Calculated properties

Task: estimate the r2SCAN+SOC result for C4HfMoSi2 (space group P3m1).
Answer: D(E) averaged from about 0.2 eV below to about 0.2 eV above EF 0.329 states/eV per atom

Task: estimate the vdW-DF-cx result for B2NiTi2 (space group P4/mbm).
Answer: D(E) averaged from about 0.2 eV below to about 0.2 eV above EF 0.631 states/eV per atom

Q: What does revTPSS give for NaCl-type indium(III) phosphide (-1.5% [111] uniaxial strain)?
A: The D(E) averaged from about 0.2 eV below to about 0.2 eV above EF is 0.520 states/eV per atom, the average Fermi velocity is 7.148 10⁵ m/s, the strain energy per atom is 1.360 meV per atom and the uniaxial stress σ (positive in tension) is -1.188 GPa.

Q: What does DFT (PBEsol) give for Pd5Ru (space group P-62m) (+3% [11-20] uniaxial strain, lateral dimensions fixed)?
A: The D(E) averaged from about 0.2 eV below to about 0.2 eV above EF is 1.955 states/eV per atom, the strain energy per atom is 12.29 meV per atom and the uniaxial stress σ (positive in tension) is 8.588 GPa.

Q: What does BEEF-vdW give for rhombohedral lanthanum orthoferrite (biaxial ε∥ = -2.4%, (0001) plane)?
A: The D(E) averaged from about 0.2 eV below to about 0.2 eV above EF is 0.567 states/eV per atom, the spin polarisation near the Fermi level is -61.55 % and the largest atomic spin magnetic moment is 2.876 μ_B.
When unstrained LaFeO3 (Pnma) is measured, the ordered moment is 4.65 μB (for Fe, 43 K, neutron powder diffraction).

Q: What does HISS give for Ag3Cu2PdSn2 (space group Amm2) (remark: doubtful: differences from other cells or methods may come from unequal k-meshes, smearings or other settings)?
A: The D(E) averaged from about 0.2 eV below to about 0.2 eV above EF is 0.265 states/eV per atom.

Q: What does HSE06 hybrid DFT give for HfNb (space group Fd-3m)?
A: The D(E) averaged from about 0.2 eV below to about 0.2 eV above EF is 1.285 states/eV per atom and the average Fermi velocity is 4.637 10⁵ m/s.

Task: estimate the DFT-LDA result for S2Se2WZr (space group P3m1).
Answer: D(E) averaged from about 0.2 eV below to about 0.2 eV above EF 0.291 states/eV per atom